At the DFT (r2SCAN) level, Ta₃Nb₅C₈ (P3m1) shows a formation energy of -0.27 eV per atom. At the PET-MAD-S 1.6 (machine-learned potential) level, Ag₃InGa₂C₃ (P6̄2m) (remark: without LO-TO splitting) shows a highest zone-center phonon of 697 cm⁻¹. According to DFT (r2SCAN), SnSi₁₁ (C222) (biaxial ε∥ = -1.5%, (001) plane) has a volume of 15.9 Å³ per atom. At the rSCAN level, PtMn₂ (Immm) (remark: not the ground state) shows a density of states within about 0.2 eV of the Fermi level of 0.422 states/eV per atom, a mean Fermi velocity of 5.450 10⁵ m/s, a spin polarisation near the Fermi level of -29.88 % and a largest spin moment on one atom of 4.056 μB. At the DFT (PBE) level, Pb₃SSeTe (Imm2) shows a volume of 41.8 Å³ per atom. At the DFT (PBE) level, TiFePd (Imma) (in the ScFePd lattice) (remark: doubtful) shows a mean distance to the nearest neighbour of 2.654 Å and a mean distance from the Ti site to its 16 nearest neighbours of 3.059 Å. At the DFT (PBE) level, Mg₃Zn₄S₂Se₅ (R3m) shows a lattice constant a of 4.067 Å, a lattice constant c of 70.09 Å, a density of 3.936 g/cm³ and a mean distance to the nearest neighbour of 2.468 Å. According to AM05, BaMnSb2 (I4/mmm) (+1.5% uniaxial strain along [110]) has a largest spin moment on one atom of 4.090 μB. As measured, BaMnSb2 (I4/mmm) has an ordered moment of 3.95 μB (for Mn, at 4 K, by neutron diffraction, on a single crystal).